## beta′-MoO3 [P21/c]
HSE06 results
remark: doubtful
calculated smallest direct gap: 2.713 eV
observed: MoO3 (orthorhombic alpha-MoO3, Pnma): smallest direct gap = 3.2 eV (nanostructure, diffuse reflectance spectroscopy)

## MgCu2GeSe4 [I-42m]
LAK results
hole mass (harmonic mean over directions): 0.362 m_e

## Mo3NbHf [R3m]
LAK results
formation energy: -0.1 eV per atom

## ZrMnAu2Se4 [Fmm2]
r2SCAN results
remark: doubtful
electron effective mass: 0.32 electron masses

## PtCo3GeSi3 [R3]
PBEsol results
volume: 12 Å³ per atom

## Ag2AsS3 [Imm2], -1.5% biaxial strain in the (100) plane
PET-OMat-S (machine-learned potential) results
energy relative to the unstrained cell: 1.940 meV/atom
mean in-plane stress, positive in tension: -0.949 GPa

## CuIr2 [I4/mmm]
r²SCAN+SOC results
volume: 14 Å³ per atom

## ZnCuHfMg [F-43m]
SCAN results
formation energy: -0.2 eV per atom